First-principles data

Compound  Space group  Case  Method  Result  lab value
SnSi2GeO8  C2  under uniaxial strain of +2.4% in the [010] direction  DFT-PBEsol  strain energy 0.765 meV/atom; uniaxial stress σ (positive in tension) 0.698 GPa  -
Mn3MgLi2O8  R-3m  -  DFT-PBE  largest single-site spin moment (m_max) 2.500 μ_B  Mn3MgLi2O8 (cation-ordered cubic spinel, P4332): ordered moment 3 μB (powder, for Mn, 1.8 K, SQUID magnetisation isotherm up to 7 T)